Calculated properties

1. (11$\bar{2}$0)-oriented YScAlN$_3$ surface (P3m1, No. 156), 9.5 Å thick layer: PET-OMAD-S+D3(BJ) (machine-learned potential) surface energy 2.7 J/m2
2. CsCl-type RuAl, neutral Ru vacancy, supercell size: 32 atoms, chemical potential limit: Al-rich: DFT-r2SCAN formation energy 0.2 eV
3. CoPdNi (P3m1, No. 156): DFT-PBE lowest optical phonon at the zone centre (negative if imaginary) 89.05 cm⁻¹
4. CsRb2Sn3I9 (P-3m1): PET-OMAD-S (machine-learned potential) highest zone-centre vibration of the computed cell 130.8 cm⁻¹
5. Ta2NbGe6, (001) film, about 14 Å thick ({0001} on the underlying hexagonal axes), with Ti for the outermost Ta: rev-vdW-DF2 work function 4.5 eV
6. In$_3$Ga$_3$Se$_4$Te$_2$, 2D sheet: r2SCAN+rVV10 (remark: doubtful) ionization potential 5.8 eV
7. CoCl$_2$, Li atom occupying a Co lattice site in a sheet, Li doping level: 14.3%: DFT-r2SCAN net spin moment of the cell 19 μB, largest spin moment on one atom 2.677 μB
8. (010)-oriented monoclinic Cu$_2$SnS$_3$ surface, 11.6 Å thick layer: PW91 ionization potential 4.8 eV [measured: Cu2SnS3 (Cc): ionisation energy 5.18 eV (powder, photoemission yield spectroscopy)]
9. Sr2HfTiO6 (I4/m), K substituting for Sr, 1 in 6: SevenNet-l3i5 (machine-learned potential) substitution energy 4.0 eV
10. NiClBr (R3m, No. 160): DFT (LDA) magnetic moment 0.7 μB/atom
11. WCrO$_6$ (P4/n, No. 85): DFT (LDA) calculated band gap 0.0 eV
12. MgZn$_4$S$_4$Se (Cm, No. 8), P atom occupying a S lattice site (site 2 of 4), sublattice concentration 1/12: DFT (LDA) (remark: doubtful) net spin moment of the cell 0.095 μB, largest spin moment on one atom 0.035 μB